DFT results

CdCa2Sb2 [Cmc21, #36] by r2SCAN meta-GGA -> volume per atom 30.1 A^3/atom [lab value: CdCa2Sb2 (Pnma): volume 29.25 Å³/atom (120 K, diffraction)]
Sn5S7 [P-3m1, #164] by r2SCAN+rVV10 -> volume per atom 23.2 A^3/atom
ordered HgSe0.75Te0.25 [R3m, #160], under biaxial strain of -1% in the (0001) plane by Stillinger-Weber (force field) -> volume per atom 29.1 A^3/atom
HgGa6Al [P4/mmm], at 10 GPa by r2SCAN meta-GGA -> volume per atom 16.3 A^3/atom
ordered HgSnAs0.5Sb1.5 [P1, #1] by SevenNet-l3i5 (machine-learned potential) -> volume per atom 34.5 A^3/atom
NbRu2Al [Fm-3m] by PET-OMAD-S (machine-learned potential) -> volume per atom 14.3 A^3/atom [lab value: volume 14.43 Å³/atom (diffraction)]
PtTa5 [C2/m, #12] by DFT (PBEsol) -> volume per atom 17.1 A^3/atom
BaCaZr2O6 [P4/mmm] by r2SCAN meta-GGA -> volume per atom 14.4 A^3/atom
GaN4 [C2/m, #12] by PET-OMat-S (machine-learned potential) -> volume per atom 9.8 A^3/atom
famatinite-type In0.75Ga0.25As [I-42m, #121], uniaxial [001] strain of +1.5% by BEEF-vdW -> volume per atom 28.8 A^3/atom
ordered BBr1.5I1.5 [Pm, #6], at a pressure of 2 GPa by r2SCAN+D3(BJ) -> volume per atom 29.9 A^3/atom
Ti7Co [Pm-3] by MACE-MPA-0 (machine-learned potential) -> volume per atom 15.7 A^3/atom